Computed values

## Cu5Ge2Se7 (No. 5)
HSE06+D3 results
theoretical energy gap: 0.00 eV

## Ag2CdSnSe3S (No. 1), (011)-oriented surface
r²SCAN results
surface energy σ: 0.31 J/m2

## Ti5VC3 (C2/m)
r²SCAN results
average volume per atom: 12.7 Å3/atom

## W2Si (No. 140)
r²SCAN results
average surface energy γ_avg of the Wulff particle: 2.59 J/m2
ECS flatness: 1.04
crystal elongation from the Wulff construction: 1
Wadell sphericity of the Wulff polyhedron: 0.95
formation energy at a particle size of 5 nm: 0.157 eV/atom

## BaY2Se4 (No. 62)
r²SCAN results
compression modulus: 55 GPa

## Zn2HfO4 (No. 91)
r²SCAN results
average volume per atom: 11.7 Å3/atom

## rock-salt CaO
derived from HSE06, and from the study of doping limits (r2SCAN, against HSE06's band edges) results
doping-limit window width: 5.68 eV

## Sr10Bi4O3 (No. 139)
r2SCAN+rVV10 results
modulus of rigidity: 22 GPa
modulus of elasticity in tension: 55 GPa

## Cu7Sb (P21/m)
r²SCAN results
modulus of rigidity: 37 GPa
modulus of elasticity in tension: 101 GPa

## CaSn(BO3)2 (R-3), interstitial F
the study of a defect (r2SCAN, against HSE06's band edges) results
defect formation energy at mid-gap under the most favorable growth conditions: 1.81 eV
interstitial incorporation energy of fluorine from its elemental phase, with the Fermi level at the centre of the band gap: -1.19 eV

## AlB2-type LuB2 (No. 191)
r²SCAN results
net spin moment: 0.00 Bohr magnetons per atom

## SrZrN2 (No. 166)
r2SCANh results
ΔHf: -1.57 eV/atom

## Y6GaSe5 (No. 12), (10-1)-oriented surface
r2SCAN+rVV10 results
E_vac − EF: 2.87 eV

## Li4TaO5 (No. 87)
r²SCAN results
remark: with most of the surface rearranged
crystal elongation from the Wulff construction: 1.06
ECS flatness: 1
Wulff area ratio A_{hkl}/A_total for the dominant form: 51 %
average surface energy γ_avg of the Wulff particle: 0.478 J/m2
formation energy at a particle size of 5 nm: -2.341 eV/atom
Wadell sphericity of the Wulff polyhedron: 0.89

## Cu7PdSb8F48 (C2/m)
r²SCAN results
crystal density: 3.97 g/cm^3
E_compound − E_competing phases: 61 meV atom⁻¹
atomization energy per atom: 3.63 eV/atom
DOS(EF): 0.35 per eV per atom

## InSb2Te (P4/mmm), neutral Te vacancy, Te-rich
r2SCAN+rVV10 results
E_f: 1.69 eV

## Sr2Ge (No. 62)
vdW-DF-cx results
ΔHf: -0.60 eV/atom

## Nd3Ir (Pnma)
r2SCAN+rVV10 results
remark: 4f moments left out
maximum local magnetic moment: 0.04 μB
μ_0M_s: 0.03 T
absolute value of the spin polarization at EF: 4 %

## Si2(CN2)N2 (No. 5), no spin
r²SCAN results
ΔHf: -0.78 eV/atom

## As2Se5 (No. 43)
r²SCAN results
modulus of rigidity: 5 GPa
modulus of elasticity in tension: 11 GPa

## ZrO2 (Pbcn)
r²SCAN results
net spin moment: 0.00 Bohr magnetons per atom

## ZnCoSi2O6 (No. 15)
HSE06 results
remark: the magnetic order is undecided
maximum local magnetic moment: 2.62 μB
μ_0M_s: 0.00 T
ferromagnetic stabilization energy relative to the lowest competing magnetic order: -1 meV per magnetic atom

## SmZrPt6 (No. 123), (113)-oriented surface
r²SCAN results
E_vac − EF: 4.43 eV

## Zn8In7Al8SbO32 (No. 12), (021)-oriented surface
r²SCAN results
surface energy σ: 1.07 J/m2

## HfCuSi2 (No. 129)
r²SCAN results
ρ0λ: 15.3 10⁻¹⁶ Ω m²
resistivity × electron MFP, best axis: 13.4 10⁻¹⁶ Ω m²
(ρλ)_max (worst axis): 21.2 10⁻¹⁶ Ω m²
degree of current spin polarization (negative when minority-spin dominated): 0.00 %

## SrLaPt (No. 59)
r²SCAN results
net spin moment: 0.00 Bohr magnetons per atom

## scheelite-type KReO4
r2SCAN+rVV10 results
modulus of rigidity: 16 GPa
modulus of elasticity in tension: 40 GPa

## BaSbO2Cl (No. 63)
r2SCAN+rVV10 results
average volume per atom: 20.6 Å3/atom
experiment: volume = 20.63 Å³/atom (diffraction)

## ZnGa2SiN4 (No. 121), neutral vacant N site (Va_N)
r²SCAN results
vacancy-induced change in total magnetic moment: 1 μB

## CaIrSi2 (No. 63)
r²SCAN results
net spin moment: 0.00 Bohr magnetons per atom

## tetragonal WSi2, (110)-oriented surface
RPBE results
remark: on (110), C nearest to W, O to Si
Ea(CO2(g) dissociative adsorption, RPBE): 0.312 eV

## MgZr2O5 (No. 63)
PBEsol results
ΔHf: -3.28 eV/atom